First-principles data

1. AgLaSi [I41md]: HSE06 DOS within ~0.2 eV of EF 0.524 states/eV per atom
2. Be4Te3S [Pm]: mBJ directionally averaged hole effective mass (harmonic mean) 0.389 m_e
3. Ga2ZnGeN4 [I-4]: LDA theoretical bandgap 1.8 eV; vs experiment: Ga2ZnGeN4 (alloy, P63mc): band gap 3.02 eV
4. As2Bi3Ga2In3 [R3m]: SevenNet-0 (machine-learned potential) volume 33 Å3/atom
5. MgZnTe2 [Pmc21]: rMS-RPBEl (remark: doubtful: the cell isn't fully relaxed) theoretical bandgap 1.9 eV
6. CuF3 [C2/m], (001) biaxial strain, ε = -2.4%: r²SCAN+D3(BJ) lowest Γ-point phonon frequency excluding acoustic modes (imaginary reported as negative) 169.2 cm^-1
7. GeTa5 [Cmmm]: PBEsol lowest Γ-point phonon frequency excluding acoustic modes (imaginary reported as negative) 47.40 cm^-1
8. AuGaMn [P63/mmc]: PBEsol volume 15 Å3/atom
9. Cs2LiScCl6 [P-3m1]: PBEsol directionally averaged hole effective mass (harmonic mean) 1.937 m_e, isotropic shear modulus μ (Hill approximation) 6.71 GPa, Young's modulus (Voigt–Reuss–Hill average) 17.48 GPa, c11 28.32 GPa, c12 9.69 GPa
10. AgHgInSe3 [Cm]: PBEsol isotropic shear modulus μ (Hill approximation) 14.06 GPa, Young's modulus (Voigt–Reuss–Hill average) 38.75 GPa, Poisson's ratio (Voigt–Reuss–Hill average) 0.378, longitudinal sound velocity vl (polycrystalline) 3.300 km/s, speed of sound (shear waves, polycrystal) 1.464 km/s, ΘD (elastic) 162.3 K
11. SrNbO3 [R-3c]: TASK theoretical bandgap 0.0 eV
12. Rh3V2 [Immm]: PBEsol lowest Γ-point phonon frequency excluding acoustic modes (imaginary reported as negative) 94.14 cm^-1
13. CO3Sr [R3m], -0.75% [0001] uniaxial strain: PBEsol theoretical bandgap 4.4 eV
14. Br4CaCs2I2Sr [I4/mmm]: HSE06 theoretical smallest direct gap 5.115 eV
15. Al3Cu2Ru [P-3m1]: r2SCAN electrical resistivity at 300 K 11 uOhm cm
16. AlAuSSe [P2]: LAK theoretical bandgap 1.2 eV